Formula, Symmetry, Theory, Remark, Theoretical band gap [eV], measured
Ba6Gd2W3O18, #148, HSE06, -, 4.13, -
CaPtSn2O6, #65, HSE06, -, 0.88, -
Zn8Bi3Sb13, #1, HSE06, -, 1.20, -
CdAlSbSe, #160, HSE06, -, 1.27, -
MgOs2O6, #12, r2SCAN, -, 0.75, -
Ba3Tm4O9, R32, HSE06, 4f levels left out, 4.86, -
AuGaO2, #194, HSE06, -, 1.05, -
AgAuHg, #40, r2SCAN+rVV10, -, 0.00, -
PtIrTeSe3, #10, r2SCAN, -, 0.00, -
RhTa9O24, #1, DD-r2SCANH with spin-orbit coupling, -, 3.77, -
ScAlO3, #185, HSE06, -, 6.35, -
AlAsO4, P-1, HSE06, -, 4.46, -
GeSi2As, #166, HSE06, -, 0.64, -
Sc2HfO5, #15, HSE06, -, 5.84, -
C40 VSi2, -, r2SCAN, -, 0.00, "band gap 0 eV (a metal, no gap)"
Ra3AlN3, #176, HSE06, -, 0.50, -
ilmenite-type TiSnO3, -, HSE06, -, 2.18, "band gap 1.82 eV (powder, diffuse reflectance)"
Y3AlH, Pm-3m, r2SCAN, -, 0.00, -
Nb8V2Tc4O7, #123, HSE06, -, 0.00, -
MgRu2Ir3, P-62m, r2SCAN, -, 0.00, -
Cu2ZnTiS4, #121, HSEsol, -, 1.63, -
CrAl4Si2, #63, r2SCAN, -, 0.00, -
Li2NiPdO4, #10, r2SCAN+U, -, 0.57, -
BaAu2Bi2, #139, r2SCAN+rVV10, -, 0.00, -
Ge4O3F9, #146, r2SCAN+rVV10, -, 0.98, -
AgIn(SeO4)2, #12, TASK, -, 2.23, -
Zr2O3S, #54, HSE06, -, 2.02, -
ZrSnO4, #13, DD-RSH-CAM with spin-orbit coupling, -, 5.20, -
Ba6CoSc2Ta3O18, #164, r2SCAN+rVV10, -, 2.10, -
Mg2SbN3, #44, HSE06, -, 2.04, -
BaTlBi, #216, HSE06, -, 0.78, -
Ag2MgGeTe4, I-4, HSE06, -, 1.09, -